We ran DFT (PBEsol) on monoclinic CsBrCl6 (C2/m) (remark: without LO-TO splitting) and found that its highest optical phonon frequency at Γ is 448 1/cm.
We ran MACE-MPA-0 (machine-learned potential) on triclinic Cu2HgGeS4 (P1) and found that its formation energy per atom is -0.22 eV atom⁻¹.
We ran optB88-vdW on B1 TiC (+1% uniaxial strain along [110]) and found that its DOS near E_F (about ±0.2 eV) is 0.148 states/eV per atom.
We ran DFT (r2SCAN) on anti-ReO3 Cu3N (-1.6% biaxial strain in the (110) plane) and found that its volumetric mass density is 6.347 g/cm³, its avg. NN distance r_NN is 1.879 Å, its distance from copper to the closest atom in its first coordination shell is 1.863 Å, its maximum distance from Cu to its first-shell neighbors is 1.896 Å and its ε_⊥ (normal to the (110) plane) is 1.827 %. Experiment gives unstrained Cu3N (Pm-3m) a density of 5.84 g/cm³ (298 K).
We ran vdW-DF3-opt1 on tetragonal KAlSe2 (I-42d) and found that its cell volume per atom is 27.7 Å³ per atom.
When orthorhombic FeCoPtAu5 (Pmm2) is calculated with MS-PBEl, the DOS near E_F (about ±0.2 eV) is 0.485 states/eV per atom, the spin polarization around the Fermi energy is -47.03 % and the largest on-site spin moment is 3.153 Bohr magnetons.
When URe2 (Cmcm) is calculated with HSE12s, the calculated E_gap is 0.00 eV.
When hexagonal Nb2Cr3N5 (P-6m2) is calculated with DFT (r2SCAN), the DOS near E_F (about ±0.2 eV) is 0.710 states/eV per atom.
We ran PET-OMat-S (machine-learned potential) on monoclinic RbNbCl6 (C2/m) and found that its cell volume per atom is 32.3 Å³ per atom.
We ran DFT (PBEsol) on chalcostibite CuSbS2 (Pnma) (at 1.5 GPa) (remark: doubtful: the result may have an error that comes from the set-up or the analysis) and found that its average electron effective mass is 0.36 mₑ.
When monoclinic Ni4CuAgIn6 (P2/m) (+1.6% uniaxial strain along [100]) is calculated with PET-MAD-S 1.6 (machine-learned potential), the energy relative to the unstrained structure is 1.641 meV/atom and the σ (uniaxial, tension positive) is 1.775 GPa.
When rhombohedral ZnSiCl6 (R-3) is calculated with DFT (r2SCAN) (remark: doubtful), the hole effective mass (harmonic mean over directions) is 1.703 mₑ.
We ran DFT (r2SCAN) on cubic MoMnIrGe (F-43m) (-2% uniaxial strain along [001]) (remark: doubtful) and found that its cell volume per atom is 14.0 Å³ per atom.
We ran DFT (PBEsol) on monoclinic ordered Zn0.2Hg0.8Se0.4Te0.6 (C2/m) (on the lattice of CdHg4Se2Te3) and found that its avg. NN distance r_NN is 2.835 Å and its average of the 6 shortest interatomic distances from the Zn site is 2.801 Å.
When Cu3Au-type Mn3Ge (-0.8% biaxial strain in the (111) plane) is calculated with WC, the total magnetic moment per atom is 1.72 Bohr magnetons per atom. In the lab, unstrained Mn3Ge (D0_22, I4/mmm) shows a saturation moment per atom of 0.23 μB (298 K, composition Mn3.4Ge).
We ran hybrid DFT (HSE06) on cubic ordered Ba0.75Sr0.25Po (Pm-3m) and found that its incompressibility is 27 GPa.
When MoSe2 (C2/m) is calculated with DFT-LDA, the Hill shear modulus is 33.73 GPa, the VRH Young's modulus is 84.21 GPa and the Poisson's ratio (Hill) is 0.248.
We ran DFT (PBEsol) on monoclinic NbVB6 (Cm) and found that its lowest optical phonon frequency at Γ (imaginary shown as negative) is 287.5 1/cm.
We ran PET-MAD-S 1.6 (machine-learned potential) on BaSrAu2S2Br2 (P4mm) (remark: without LO-TO splitting) and found that its highest optical phonon frequency at Γ is 201 1/cm.
When a sheet of Hg6TeS3Se2 is calculated with DFT (PBEsol) (remark: doubtful), the ionization energy is 5.17 eV.
We ran DFT (PBEsol) on tetragonal MnAl (P4/mmm) (-0.75% uniaxial strain along [001]) and found that its DOS near E_F (about ±0.2 eV) is 0.540 states/eV per atom, its average Fermi velocity is 4.650 10⁵ m/s, its spin polarization around the Fermi energy is -40.27 %, its largest on-site spin moment is 2.259 Bohr magnetons, its energy relative to the unstrained structure is 0.209 meV/atom and its σ (uniaxial, tension positive) is -0.529 GPa. Experiment gives unstrained MnAl (τ, P4/mmm) an ordered moment of 1.94 μB (for Mn).
We ran hybrid DFT (HSE06) on trigonal SrHfTeO6 (P312) (on the lattice of SrPtTeO6) and found that its calculated E_gap is 5.14 eV.
We ran r2SCAN+SOC on Sc5Ge3 (P63/mcm) (+3% biaxial strain in the (0001) plane, other dimensions held) (remark: doubtful: the average over energy may be far from the value at the Fermi level itself, and can even change the other way) and found that its DOS near E_F (about ±0.4 eV) is 0.647 states/eV per atom.
We ran optB88-vdW on monoclinic Ba6Au3Sb2As (C2/c) (remark: doubtful: it includes the strain energy of another functional's geometry) and found that its relative energy E_rel (reference: Immm ordering) is -0.069 meV/atom.
When TaW2Sn (Ama2) is calculated with DFT (r2SCAN), the cell volume per atom is 17.2 Å³ per atom.
When Ta3Sb4 (I4/mmm) is calculated with WC, the DOS near E_F (about ±0.2 eV) is 0.456 states/eV per atom.
When orthorhombic GaAlSe3 (Cmc21) (-1.2% biaxial strain in the (010) plane) is calculated with HSE06+D3(BJ), the calculated E_gap is 2.71 eV.
When HfTiSe2Te2 (Cm) is calculated with DFT-LDA (remark: doubtful: it includes the strain energy of another functional's geometry), the formation energy per atom is -1.00 eV atom⁻¹.
When monoclinic WTaMoNi5 (Cm) is calculated with vdW-DF-C09, the DOS near E_F (about ±0.2 eV) is 1.067 states/eV per atom.
We ran LAK on tetragonal SrRhIrGe2 (I-4m2) (+1% biaxial strain in the (110) plane) and found that its DOS near E_F (about ±0.2 eV) is 0.249 states/eV per atom, its energy relative to the unstrained structure is 2.176 meV/atom and its ⟨σ_∥⟩ (tension positive) is 1.828 GPa.
We ran hybrid DFT (HSE06) on orthorhombic HfAs2 (Pnma) and found that its calculated E_gap is 0.00 eV.
When CrB-type MnB is calculated with r2SCAN+SOC, the total magnetic moment per atom is 1.01 Bohr magnetons per atom. When MnB (Cmcm) is measured, the saturation moment per atom is 0.77 μB (10 K, vibrating-sample magnetometry).